formula; symmetry; system; theory; cell volume per atom [Å^3/atom]; measured
C; Fd-3m; at 12 GPa; DFT-LDA; 5.4; C (Fd-3m) at ambient pressure: volume 5.67 Å³/atom (diffraction)
Be4TeO7; F-43m; at 6 GPa; DFT (PBEsol); 8.9; Be4TeO7 (F-43m) at ambient pressure: volume 9.06 Å³/atom (diffraction)